Calculations on GaAlInP2As in Cm with MACE-MPA-0 (machine-learned potential) yield an E_f of -0.38 eV/atom.

With rVV10, we obtain for a sheet of Bi3SbSeTe5 in Cm (2 layers) (remark: doubtful) an electron affinity of 4.94 eV.

With MS2, we obtain for neutral interstitial Se (Se_i) in Li2Rb2SSe in P21/m (24-atom cell) a theoretical widest DOS gap near the Fermi level E_F of 3.155 eV and a theoretical gap between the highest occupied and lowest unoccupied levels of 3.155 eV.

Calculations on Ta2VMoO6 in R3 with WC yield a theoretical band gap of 0.00 eV.

Calculations on the BaO6SbTa (11-20) surface in P312 (5.4 Å film) with DFT (PBEsol) yield a theoretical minimum direct energy gap of 2.578 eV.

With r2SCAN meta-GGA, we obtain for a neutral W vacancy in TaW2Si6 in C2/m (27-atom cell) an electronic DOS in a window of about ±0.4 eV centered on the Fermi energy of 0.244 states/eV per atom.

With DFT (PBEsol), we obtain for the (010) surface of indium gallium aluminum phosphide In2GaAlP4 in Cm (4.0 Å film) an electron affinity of 3.81 eV.

Calculations on the (010) surface of palladium platinum germanide Pd2Pt4Ge3 in Amm2 (17.3 Å film) with DFT (PBE) yield an average nearest-neighbor distance of 2.514 Å, a film thickness t from the outermost nuclear positions of 15.70 Å and a shortest nearest-neighbor distance of 2.401 Å.

Calculations on a Cu substitutional on Ir (CuIr) in intermetallic Co3Ir in P63/mmc (1 in 6) with DFT (PBE) yield an a of 5.128 Å, a lattice parameter c of 4.116 Å, a mean dopant–neighbour distance over the 12 closest atoms of 2.549 Å and a per-atom volume change ΔV/V_0 of -0.548 %.

Calculations on the AlBN2 (010) surface in Cm (6.8 Å film) with DFT-LDA yield a theoretical band gap of 1.93 eV.

Calculations on GaN (gallium(III) nitride) with HSE06@PBE yield a theoretical minimum direct energy gap of 2.919 eV. In experiments on it, the band gap is 3.4 eV (bulk).

With DFT (PBE), we obtain for the (110) surface of lanthanum platinum germanide LaPtGe in I41md (6.1 Å film) an electronic DOS in a window of about ±0.2 eV centered on the Fermi energy of 0.712 states/eV per atom.

Calculations on Mn substituting for Sn in NbSnS2 in P63/mmc (1 in 8) with r2SCAN meta-GGA yield an a of 3.330 Å, a lattice parameter c of 17.25 Å, a mean dopant–neighbour distance over the 2 closest atoms of 2.609 Å and a per-atom volume change ΔV/V_0 of -1.957 %.

Calculations on a Cl substitutional on N (ClN) (next to 4 Ta and 2 W) in tantalum tungsten nitride TaWN2 in Pmm2 (1 in 16) with DFT (PBEsol) yield an electronic DOS in a window of about ±0.4 eV centered on the Fermi energy of 0.398 states/eV per atom.

With DFT (PBE), we obtain for the (110) surface of zinc-blende GaSb in F-43m (11.0 Å film) a VBM depth below vacuum of 4.50 eV. In the lab, the (110) surface of GaSb (F-43m) shows an ionisation energy of 4.91 eV ((110) face).

Calculations on ordered Ge0.25Sn0.75O2 in Pmmm with rigid-ion Morse (force field) yield a mean atomic volume of 11.3 Å3/atom.

With PBE+D3(BJ), we obtain for defect stannite zinc indium selenide an electron band mass of 0.10 mₑ.

Calculations on rocksalt scandium arsenide in Fm-3m with DFT (PBEsol) yield an electronic DOS in a window of about ±0.4 eV centered on the Fermi energy of 0.153 states/eV per atom.

Calculations on the (010) surface of Co2Ag2Al3 in Cm (5.7 Å film) with DFT (PBE) yield an E_vac − E_F of 4.11 eV.

Calculations on ordered WSi1.5Ge0.5 in Amm2 with SevenNet-0 (machine-learned potential) yield an E_f of -0.30 eV/atom.

Calculations on Cd substituting for Zn in ZnAl3C3 in R3m (14.3% Cd) with DFT (PBEsol) yield an a of 3.383 Å, a lattice parameter c of 25.00 Å, a mean dopant–neighbour distance over the 4 closest atoms of 2.304 Å and a per-atom volume change ΔV/V_0 of 1.249 %.

Calculations on a neutral Si-site vacancy (VSi) (site 2 of 2) in Ge3Si2Sn in P3m1 (24-atom cell, from the pure elements) with r2SCAN meta-GGA yield a defect formation enthalpy ΔH_f of 2.49 eV.

Calculations on neutral interstitial Zr (Zr_i) in Pb2ZrTiO6 (PZT 50/50) in I4mm (30-atom cell) with HSE06 hybrid DFT yield a theoretical widest DOS gap near the Fermi level E_F of 1.116 eV and a theoretical gap between the highest occupied and lowest unoccupied levels of 1.116 eV.

Calculations on a neutral Al vacancy in Cu2GaAlO4 in P-3m1 (32-atom cell) with RPBE yield a total spin magnetic moment of the cell of 3 μB and a highest spin moment of any atom of 0.197 μB.

With DFT (PBE), we obtain for the intermetallic AgCuZn2 (110) surface in P4/mmm (6.4 Å film) an average nearest-neighbor distance of 2.603 Å, a film thickness t from the outermost nuclear positions of 4.384 Å and a shortest nearest-neighbor distance of 2.517 Å.

Calculations on the (100) surface of FeB-type HfSi in Pnma (13.7 Å film) with r2SCAN meta-GGA yield an electronic DOS in a window of about ±0.2 eV centered on the Fermi energy of 0.437 states/eV per atom.

Calculations on the ordered Sc0.5Al0.5N (11-20) surface in P3m1 (8.3 Å film) with DFT (PBEsol) yield an E_surf of 1.57 J/m2.

With PBE+D4, we obtain for the (110) surface of CaSO4 (calcium sulphate) in F-43m (6.0 Å film) a theoretical band gap of 5.13 eV.

Calculations on a neutral Sn vacancy (site 2 of 2) in MgCdSn2O6 in R3 (40-atom cell) with PBE+D3 yield a theoretical widest DOS gap near the Fermi level E_F of 1.544 eV and a theoretical gap between the highest occupied and lowest unoccupied levels of 0.000 eV.

With DFT (PBE), we obtain for Ge substituting for Al (next to 8 Al and 4 Mo) in NbMoAl6 in P4/mmm (1 in 24) a ΔE_sub of 0.92 eV.

Calculations on the L1₀-ordered AgAu (110) surface (8.2 Å film) with DFT (PBEsol) yield an electronic DOS in a window of about ±0.2 eV centered on the Fermi energy of 0.281 states/eV per atom.

With SevenNet-l3i5 (machine-learned potential), we obtain for the (100) surface of ZrO2 (zirconium oxide) in P42/nmc (3.6 Å film) an E_surf of 0.78 J/m2. In experiments on ZrO2 (tetragonal, P42/nmc), the mean surface energy is 0.9 J/m² (nanostructure, surface enthalpy, nanocrystalline samples, area from XRD crystallite size, oxide melt solution calorimetry).